{"formula": "Bi3TeSe6", "sg": "P21/m", "xc": "r2SCAN+rVV10", "formation energy from the elements [eV/atom]": -0.26}
{"formula": "Cs2Sb3Te6", "sg": "C2/m", "xc": "r2SCAN+rVV10", "net magnetic moment μ [μB/atom]": 0.00}
{"formula": "Y2HfO5", "sg": "Pnma", "xc": "DFT (r2SCAN)", "formation energy from the elements [eV/atom]": -3.84}
{"formula": "Ag2CdSnSeS3", "sg": "Cm", "xc": "r2SCAN+rVV10", "volume per atom [Å3/atom]": 24.9}
{"formula": "PbFCl-type NdSeF", "xc": "r2SCAN+D4", "ρ [g cm⁻³]": 6.94, "formation energy with respect to competing phases [meV atom⁻¹]": -14}
{"formula": "RhLaSe3", "sg": "Pnma", "case": "temperature: 600, bands: hse06, doping: 19", "xc": "Boltzmann transport at a constant relaxation time (r2SCAN's bands fitted to HSE06's, with spin-orbit coupling)", "thermopower at n = 10¹⁹ cm⁻³ and T = 600 K within the constant scattering time approximation [uV/K]": -490, "conductivity mass of electrons (n = 10¹⁹ cm⁻³, T = 600 K) [m_0]": 0.74, "Fermi surface complexity factor at an electron concentration of 10¹⁹ cm⁻³ and 600 K": 5.4, "doping-optimized n-type power factor at 600 K for a 10 fs scattering time [μW/(cm K²)]": 46.9, "n-type PF_max (best axis, 600 K, τ = 10 fs) [μW/(cm K²)]": 68.7, "thermoelectric power factor (PF) anisotropy ratio, best/worst axis, with electron doping optimized for the best axis (T = 600 K)": 2.3}
{"formula": "VCaO2", "sg": "R-3m", "xc": "r2SCAN+U", "ρ [g cm⁻³]": 4.40, "formation energy with respect to competing phases [meV atom⁻¹]": 26}
{"formula": "CuAl2-type NiTa2", "sg": "I4/mcm", "case": "wavelength: 633, thickness: 10", "xc": "r2SCAN, for the best-conducting or the mean polarisation", "remark": "above a zero of ε1 at 1.19 eV that is too damped to count", "energy of the lowest-lying plasmon mode for the most conducting or the mean polarization [eV]": 9.02}
{"formula": "CdI2-type manganese dioxide", "expt.": "MnO2 (P42/mnm): band gap = 0.26 eV (powder)", "xc": "r2SCAN+U", "computed Eg^dir [eV]": 2.40}
{"formula": "NiMg4Ca9", "sg": "P63/mmc", "xc": "r2SCAN, for the best-conducting or the mean polarisation", "energy of the lowest-lying plasmon mode for the most conducting or the mean polarization [eV]": 9.33}
{"formula": "In3Ni2", "sg": "P-3m1", "xc": "DFT (r2SCAN)", "shear modulus G [GPa]": 55, "tensile modulus [GPa]": 142}
{"formula": "BeCu2SiTe4", "sg": "I-42m", "xc": "derived from AMSET without the carriers' screening of phonons (r2SCAN's bands fitted to HSE06's, with spin-orbit coupling), and from the phonons' Boltzmann equation (r2SCAN+rVV10)", "figure of merit zT at 600 K and optimal hole doping, with κl scaled from its 300 K value": 0.237}
{"formula": "stibivanite-2O (VSb2O5)", "xc": "r2SCAN+U", "maximum on-site magnetic moment [μB]": 0.69, "magnetization [T]": 0.00, "energy change from FM to the most stable non-FM ordering [meV per magnetic atom]": -3}
{"formula": "Bi2TeSe2", "sg": "Pnma", "case": "gap: HSE06, wavelength: 589, thickness: 500", "xc": "an independent-particle absorption spectrum (r2SCAN, shifted to HSE06's gap)", "computed absorption onset offset E_onset − Eg [eV]": 0.17, "n(589 nm)": 5.30, "optical birefringence at 589 nm": 1.469}
{"formula": "Mg3NiO4", "sg": "Pm-3m", "xc": "harmonic phonons in HSE06 (as a correction to r2SCAN's, with PBEsol+U's Born charges)", "average vibrational frequency calculated with the HSE06 hybrid functional [1/cm]": 382, "E_ZPE from HSE06 phonons [meV atom⁻¹]": 71.1, "minimum phonon frequency over cell-doubling q-points from HSE06 (negative values denote imaginary frequencies) [1/cm]": 170, "HSE06 maximum phonon frequency ω_max [1/cm]": 660, "one-dimensional root-mean-square displacement of oxygen at 0 K (HSE06) [Å]": 0.0507, "HSE06 mean force constant of O [N/m]": 197}
{"formula": "ilmenite-type lithium metaarsenate", "case": "temperature: 300, mass of: Li, mass: 39.1", "xc": "Boltzmann equation in r2SCAN, with Li's mass set to 39.1", "relative coherence contribution to the lattice thermal conductivity at 300 K (BTE, r2SCAN, one element's mass changed) [%]": 3.16, "r2SCAN BTE 4ph share of heat-carrying phonon scattering at T = 300 K with mass substitution on one element [%]": 15.2, "mean free path above which phonons carry half of the heat at 300 K (Boltzmann transport equation, r²SCAN, altered mass for one element) [nm]": 42.7, "lattice thermal conductivity along the a axis at 300 K from the Boltzmann transport equation in r2SCAN with the atomic mass of one element changed [W/m-K]": 14.60, "phonon thermal conductivity along the b axis at T = 300 K from r²SCAN Boltzmann transport calculations with the mass of one atomic species modified [W/m-K]": 14.60, "κph ∥ c (300 K, phonon BTE, DFT-r2SCAN, modified mass for one element) [W/m-K]": 3.94}